{"compound": "Y₄C₂SeS", "space_group": "R3m, No. 160", "system": "superlattice with a 1 + 1 repeat", "method": "HSE", "ΔH_f [eV per atom]": -1.4}
{"compound": "CsAuTe", "space_group": "Cmcm, No. 63", "method": "HSE", "average volume per atom [Å3/atom]": 45, "experiment": "CsAuTe (Pmma): volume 39.55 Å³/atom (diffraction)"}
{"compound": "NbVRu₃Ge₂", "space_group": "R3m, No. 160", "system": "superlattice with a 2 + 2 repeat", "method": "PET-OMat-S (machine-learned potential)", "average volume per atom [Å3/atom]": 15}
{"compound": "WSTe", "system": "atomically thin sheet, 2L, parallel, top-layer S over bottom-layer W", "method": "LDA", "interlayer binding energy E_b of the two sheets [J m⁻²]": 0.242}
{"compound": "K₂Na₂PoTe", "space_group": "P4mm, No. 99", "system": "superlattice with a 1 + 1 repeat", "method": "r2SCAN-L", "median optical transition energy E_med [eV]": 4.802}
{"compound": "BaSrGaNbO₆", "space_group": "R3̄m, No. 166", "system": "superlattice with a 2 + 2 repeat", "method": "SevenNet-0 (machine-learned potential)", "incompressibility [GPa]": 148}
{"compound": "Sc₃BiSe₂", "space_group": "Immm, No. 71", "method": "SevenNet-l3i5 (machine-learned potential)", "average volume per atom [Å3/atom]": 23}
{"compound": "PbSnTeSe", "space_group": "Pc, No. 7", "system": "superlattice with a 2 + 2 repeat", "method": "HSE", "crystal density [g/cc]": 6.841, "average nearest-neighbor distance [Å]": 2.916, "length of lattice vector a [Å]": 8.363, "lattice parameter b [Å]": 8.648, "length of lattice vector c [Å]": 7.484, "β (conventional cell) [deg]": 107.2}